When N (C2/m) (P = 2 GPa) is calculated with DD-RSH-CAM, the calculated electronic band gap is 13.9 eV. When N2 (Pa-3) is measured, the optical gap is 8.5 eV (film, 6 K, VUV absorption). When cation-ordered rock-salt Li3NbO4 is calculated with DD-RSH-CAM, the calculated electronic band gap is 7.3 eV. When Ni2MnFe (P4/mmm) is calculated with HSE12, the calculated electronic band gap is 0.0 eV. We ran DSH on NaCl3 (R-3m) (+1% [1-100] uniaxial strain) and found that its calculated electronic band gap is 5.4 eV. When Ti3SnSe3Te5 (P3m1) (at the lattice parameters of Ti3VSe3Te5) is calculated with rev-vdW-DF2, the calculated electronic band gap is 0.0 eV. We ran r2SCAN on orthorhombic LaTaO4 (sheared by +0.75% between the [001] and [100] axes) and found that its calculated electronic band gap is 3.8 eV. We ran r2SCAN on Hf5Mn4Cu (P4/mmm) and found that its calculated electronic band gap is 0.0 eV. We ran PBEsol on Cd5HgO6 (C2/m) (+1.6% biaxial strain in the (001) plane) and found that its calculated electronic band gap is 0.0 eV. We ran r2SCAN on Ba2SrHf3O9 (P4/mmm) (P = 3 GPa) and found that its calculated electronic band gap is 4.2 eV. We ran LDA on Sc6Zn5In (Cmmm) (at the lattice parameters of Sc6Zn5Al) and found that its calculated electronic band gap is 0.0 eV. When SbSO (I4/mmm) is calculated with HSE06 (remark: doubtful), the calculated electronic band gap is 0.4 eV. When FeMnPtAu5 (Pmm2) is calculated with r2SCAN, the calculated electronic band gap is 0.0 eV.